DFT results

Crystal  Space group  System  Method  Remark  Result  expt.
CoNi3AgCd3  P4mm, no. 99  -  PET-OMat-S (machine-learned potential)  -  VRH shear modulus G 25.28 GPa; E_VRH 69.56 GPa; C11 120.0 GPa; C12 67.60 GPa; C13 89.46 GPa; C33 110.0 GPa  -
ZnTe  -  under biaxial strain of +1% in the (111) plane  HSE06 hybrid DFT  -  theoretical E_gap 1.7 eV  unstrained ZnTe (F-43m): band gap 2.26 eV (298 K)
HfTiSi4  Amm2  -  PET-OMat-S (machine-learned potential)  -  heat of formation -0.5 eV/atom  -
HfWO4  P4/mmm  -  SevenNet-l3i5 (machine-learned potential)  -  mean atomic volume 11 Å^3/atom  -
fluorite-type PtAl2  Fm-3m  -1% biaxial strain in the (001) plane  DFT (PBEsol)  -  DOS within ~0.2 eV of E_F 0.391 states/eV per atom; ⟨v_F⟩ 9.854 10⁵ m/s; E(ε) − E(0) 1.584 meV/atom; mean in-plane stress (negative in compression) -1.443 GPa  -
TiVSi4  Amm2  +3% uniaxial strain along [001]  DFT (PBE)  -  lattice parameter a 3.555 Å; lattice parameter b 3.471 Å; c-axis lattice parameter 13.66 Å; density 4.161 g/cm^3; average nearest-neighbour interatomic distance 2.484 Å; min. Si–1NN distance 2.402 Å  -
Tl2Ba2CuO6  I4/mmm, no. 139  +3% equibiaxial strain in (100), other strain components zero  SCAN  -  theoretical E_gap 0.0 eV  -
LiAlCl4  -  sheet, on the lattice of LiGaCl4  DFT (PBE)  -  average nearest-neighbour interatomic distance 2.362 Å; out-of-plane distance between the outermost atoms 2.713 Å; mean distance between the aluminum site and the 6 closest atoms 2.376 Å  -
B-Nb2O5  C2/c, no. 15  +1.6% axial strain along [010] at fixed cross-section  r2SCAN meta-GGA  -  theoretical E_gap 3.0 eV  unstrained Nb2O5 (phase not stated): band gap 3.4 eV (approximate)
BaNi9Si4  I4/mcm  -  DFT (PBE)  -  net magnetic moment μ 0.0 μB per atom  -
Cs4ZnHgCl8  Pm, no. 6  -  HSE06@PBE  -  theoretical direct band gap 4.463 eV  -
CrMoN2  P-3m1, no. 164  ordered, space group P-3m1, 62% unlike pairs  MACE-MPA-0 (machine-learned potential)  doubtful: the cells may differ in a second way, such as a distortion that only some of them made, so their differences needn't come from the stated change  mean atomic volume 9 Å^3/atom  -
MgBeSe2  P63mc, no. 186  -  DFT (PBE)  -  K_0 55 GPa  -
Zn2ZrTiO6  C2/m, no. 12  +2% equibiaxial strain in (001), other strain components zero  rigid-ion Morse (force field)  -  E(ε) − E(0) 11.41 meV/atom; mean in-plane stress (negative in compression) 7.060 GPa  -
ScGa2AlO6  R3  +3% biaxial strain in the (0001) plane  GW (G0W0 from PBE)  -  theoretical direct band gap 4.728 eV  -
tetragonal PbTiO3  P4mm  -  DFT (PBE)  doubtful: it relaxed to a cell whose proportions differ from the given one's by over 8%  mean atomic volume 14 Å^3/atom  volume 12.68 Å³/atom (298 K, diffraction)